Calculated properties

Q: What does LDA give for rhombohedral MgZnGe₂O₆ [R3]?
A: The computed band gap is 3.0 eV.

Q: What does HSE06@PBE give for GeSi5N8 [I-4] (-1.5% uniaxial strain along [110])?
A: The computed band gap is 5.3 eV.

As measured, unstrained CrTaO4 (alloy, P42/mnm) has a band gap of 2.82 eV (UV-vis diffuse reflectance).
Q: What does PBE give for CrTaO4 [Cmmm] (-2% biaxial strain in the (001) plane)?
A: The computed band gap is 0.0 eV.

Task: estimate the HSE06 result for orthorhombic WMo₃Se₄Te₄ [Imm2] (+2.25% biaxial strain in the (010) plane).
Answer: computed band gap 0.9 eV